MgScRhPt [F4̄3m], neutral V_{Pt} center, supercell size: 32 atoms | DFT (PBEsol) | D(E) averaged from about 0.4 eV below to about 0.4 eV above EF: 0.451 states/eV per atom
La2AuZnSi2 [P-6m2] | r2SCAN meta-GGA | formation energy from the elements: -0.82 eV per atom
BeCdSe2 [Pmc21], (010) surface, 7.0 Å film | SCAN+rVV10 | ionization energy: 5.77 eV
Ca₃MgO₄ [Pmmm], Li_{Mg} center, site fraction 1/4 | DFT (PBEsol) | ΔE_sub: 3.05 eV
Sc₂MnS₄ [C2/m] | HSE06 hybrid DFT | computed largest Eg near the Fermi energy: 2.143 eV | computed gap between the highest occupied and lowest unoccupied levels: 2.143 eV | largest on-site spin moment: 4.513 μ_B; vs measured: Sc2MnS4 (cubic spinel, Fd-3m): ordered moment 5.27 μB (single crystal, for Mn, 1.38 K, single-crystal neutron diffraction refinement)
SrLaCoH₆ [F4̄3m], (110) slab, film thickness 10.3 Å | DFT-LDA | magnetic moment: 0.05 μB/atom
MgZn3O4 [Cmcm], Cu substituting for Mg, 1 in 4 | optB88-vdW+U | net μ_spin per cell: 1.001 μ_B | largest on-site spin moment: 0.803 μ_B
CuZnBi [F4̄3m], (110) slab, film thickness 4.4 Å | DFT (PBEsol) (remark: doubtful) | D(E) averaged from about 0.2 eV below to about 0.2 eV above EF: 0.251 states/eV per atom
Ca₂Al₂O₅ [Ima2], Se_{O} center (site 3 of 3), site fraction 1/20 | HSE06 hybrid DFT | lattice parameter along the a axis: 14.90 Å | b: 5.433 Å | c: 5.264 Å | mean dopant–nearest-neighbour distance: 2.211 Å | atomic volume change ΔΩ/Ω0: 4.861 %
BiGaO3 [R-3], S substituting for O, 1 in 24 | vdW-DF-cx (remark: doubtful: it includes the strain energy of another functional's geometry) | ΔE_sub: 2.19 eV
scheelite-type SrWO₄ | r2SCAN meta-GGA | arithmetic mean of the Voigt and Reuss shear moduli: 35.56 GPa | VRH Young's modulus: 91.96 GPa | C11: 126.4 GPa | C12: 63.55 GPa | C13: 45.45 GPa | C33: 110.0 GPa
antiperovskite Sr₃GeO [Pnma], Sn_{Ge} center, site fraction 1/8 | r2SCAN+D3(BJ) | computed largest Eg near the Fermi energy: 0.516 eV | computed gap between the highest occupied and lowest unoccupied levels: 0.516 eV
TaCuZn₂ [P4/mmm], (110) slab, film thickness 7.9 Å | DFT (PBEsol) | D(E) averaged from about 0.2 eV below to about 0.2 eV above EF: 0.450 states/eV per atom
hcp Ag [P6₃/mmc], Nb_{Ag} center, Nb doping level: 2.78% | r2SCAN meta-GGA (remark: doubtful: the differences between the cells may be largely numerical noise or rounding) | atomic volume change ΔΩ/Ω0: 0.164 %
Sn₄GeSi₉ [Cm] | r2SCAN meta-GGA | lattice parameter along the a axis: 7.039 Å | b: 4.064 Å | c: 23.70 Å
SrMgIn₃ [F222] | HSE06 hybrid DFT | V/N: 28.1 Å^3/atom
Cu₂HgSiSe₂Te₂ [C2], Br_{Te} center, site fraction 1/8 | DFT (PBEsol) (remark: doubtful) | ΔE_sub: 0.19 eV
SnB2O3F2 [P31m], sheet, 1 layer | HSE06 hybrid DFT (remark: doubtful) | ionization energy: 11.46 eV
Pt₃Ni₄Al₇ [P4/mmm] | r2SCAN meta-GGA | lattice parameter along the a axis: 2.940 Å | c: 20.87 Å
Cs₄BeP₂ [R3̄m], (112̄0) slab, film thickness 6.0 Å | r2SCAN meta-GGA | electron affinity (EA): 0.76 eV
ScAs₃S₆ [P2₁/m], P_{S} center (site 2 of 6), site fraction 1/24 | HSE06+D3(BJ) (remark: doubtful: it includes the strain energy of another functional's geometry) | ΔE_sub: 1.60 eV
AcFBrI, neutral V_{Ac} center in a sheet, supercell size: 36 atoms | r2SCAN meta-GGA | net μ_spin per cell: 1 μ_B | largest on-site spin moment: 0.473 μ_B
Co₂PtNi₂Al₅ [P4mm], neutral V_{Al} center (next to 4 Co and 4 Ni), supercell size: 40 atoms | r2SCAN meta-GGA | average outward displacement of the defect's nearest neighbors: -0.037 Å | maximum host-atom displacement: 0.069 Å
YHBrI [P6₃mc] | HSE06+D3 | lattice parameter along the a axis: 3.898 Å | c: 15.09 Å | ρ: 4.962 g cm⁻³ | average nearest-neighbor distance ⟨dNN⟩: 2.625 Å | average interlayer spacing: 7.545 Å
Sr₄IrO₆ [R3̄c], Rh_{Ir} center, site fraction 1/4 | DFT-LDA | net μ_spin per cell: 3.985 μ_B | largest on-site spin moment: 0.694 μ_B
NaNiO₂ [P2₁/c], (010) slab, film thickness 9.0 Å | r2SCAN meta-GGA | electron affinity (EA): 3.86 eV
NbWMo₂Se₈ [Cm], neutral Hᵢ center, 24-atom supercell, referenced to the pure elements | HSE06 hybrid DFT (remark: doubtful: it includes the strain energy of another functional's geometry) | formation energy: 0.75 eV
Tl₂RuCl₂Br₄ [C2/m], (110) slab, film thickness 5.7 Å | DFT (PBEsol) | magnetic moment: 0.22 μB/atom
Cu3Ag3O2 [P1] | DFT (PBEsol) | V/N: 12.7 Å^3/atom
IrNiCu₂Al₄ [Cmm2], neutral Ir_{Cu} center, 32-atom supercell, referenced to the pure elements | HSE06 hybrid DFT (remark: doubtful: it includes the strain energy of another functional's geometry) | formation energy: -1.88 eV
Sn₃P₂Se₆ [P3̄] | PET-OMAD-S (machine-learned potential) | arithmetic mean of the Voigt and Reuss shear moduli: 11.16 GPa | VRH Young's modulus: 30.41 GPa | C11: 49.37 GPa | C12: 35.39 GPa | C13: 24.46 GPa | C33: 64.05 GPa
MnPt4Ni5 [P4/m] | DFT (PBEsol) | V/N: 12.6 Å^3/atom